Simulation summary

[GGA-PBEsol] MnP-type NiSi (110) (space group Pnma, orthorhombic), film thickness 5.6 Å: work function = 4.76 eV; vs experimental value: NiSi (Pnma): work function 4.84 eV
[GGA-PBEsol] Fe (space group Fm-3m), (111) surface, 11.8 Å film (remark: doubtful): work function = 5.34 eV; vs experimental value: Fe (Im-3m): work function 4.81 eV ((111) face)
[GGA-PBEsol] rhombohedral Bi (space group R-3m), (11-20) surface, 11.5 Å film: work function = 4.10 eV; vs experimental value: Bi (R-3m): work function 4.4 eV (average of many determinations)
[GGA-PBEsol] HfTaSi2 (11-20) (space group R-3m, rhombohedral), film thickness 7.3 Å: work function = 4.49 eV
[GGA-PBE] TiSe2, nanosheet: work function = 5.34 eV
[GGA-PBEsol] PtSeTe (11-20) (space group P3m1, trigonal), film thickness 5.9 Å: work function = 5.08 eV
[GGA-PBE] MoGeSi (001) (space group Cmcm, orthorhombic), film thickness 4.6 Å: work function = 4.32 eV
[GGA-PBEsol] dhcp Pd (10-10), film thickness 9.5 Å: work function = 5.31 eV; vs experimental value: Pd (Fm-3m): work function 5.22 eV (polycrystal, photoelectric effect)
[LDA] NiZnGa4 (space group C2/m), (100) surface, 10.0 Å film: work function = 4.41 eV
[LDA] face-centered cubic Cu (111), film thickness 8.4 Å: work function = 5.19 eV; vs experimental value: work function 4.94 eV (single crystal, (111) face, clean surface)
[GGA-PBEsol] CoNiSi2 (001) (space group P21, monoclinic), film thickness 13.3 Å: work function = 4.83 eV
[PBE+D3(BJ)] Pt4S3Se4Te (space group Pm), sheet, 2 layers (remark: doubtful): work function = 4.53 eV
[r²SCAN] In, slab cut parallel to the (111) plane, ≈8 Å thick, In → Nb substitution at the outermost In sites: work function = 4.01 eV
[optB88-vdW] ReSSe (space group P-3m1), sheet, 1 layer (remark: doubtful): work function = 4.58 eV
[PBE+D3(BJ)] LiAg2Cd (110) (space group P4/mmm, tetragonal), film thickness 6.8 Å: work function = 3.93 eV
[GGA-PBE] gamma-TiCu (100) (space group P4/nmm, tetragonal), film thickness 9.4 Å: work function = 3.61 eV
[revPBE] PtNiSi2 (110) (space group P4mm, tetragonal), film thickness 6.9 Å: work function = 4.72 eV
[vdW-DF-C09] NiCu (100) (space group C2/m, monoclinic), film thickness 8.1 Å: work function = 5.18 eV
[optB88-vdW] HfZrS2Te2, point defect P(S) (next to 2 Hf and 1 Zr) in a sheet, 1/12 substitution (remark: doubtful: the k-mesh, or the interpolation on it, may be too coarse): work function = 5.23 eV
[optB88-vdW] PtPdGeSi (100) (space group Pmn21, orthorhombic), film thickness 5.4 Å: work function = 4.68 eV
[PBE+D3(BJ)] AuScSSe (space group P3m1), sheet, 2 layers (remark: doubtful): work function = 5.09 eV
[r²SCAN] ordered Zr0.2Ti0.8N (001) (space group Immm, orthorhombic), film thickness 7.6 Å: work function = 2.87 eV
[r²SCAN] TiNbGe4 (110) (space group F222, orthorhombic), film thickness 8.6 Å: work function = 4.10 eV
[GGA-PBEsol] GaSe, point defect Ga(Se)[0] in a sheet, simulation box of 36 atoms (remark: doubtful): work function = 4.94 eV
[GGA-PBEsol] L10 MnGa (110), film thickness 7.7 Å: work function = 4.46 eV
[PW91] arsenopyrite FeAsS (001), film thickness 7.9 Å (remark: doubtful): work function = 4.80 eV
[LDA] CuSe2 (100) (space group Pnnm, orthorhombic), film thickness 5.0 Å: work function = 5.15 eV
[GGA-PBE] beta-Sn (110), film thickness 10.5 Å: work function = 4.14 eV; vs experimental value: Sn (β (white), I41/amd): work function 4.42 eV (photoelectric)
[GGA-PBEsol] GaAlNP (11-20) (space group R3m, rhombohedral), film thickness 5.1 Å: work function = 4.57 eV
[r²SCAN] LiRuIn2 (space group Fm-3m), (110) surface, 9.1 Å film: work function = 4.27 eV
[GGA-PBE] ordered Pt2Ge0.5Si0.5 (100) (space group C2/m, monoclinic), film thickness 6.6 Å: work function = 4.84 eV
[GGA-PBEsol] GaAlSbBi (space group R3m), (11-20) surface, 6.7 Å film: work function = 4.59 eV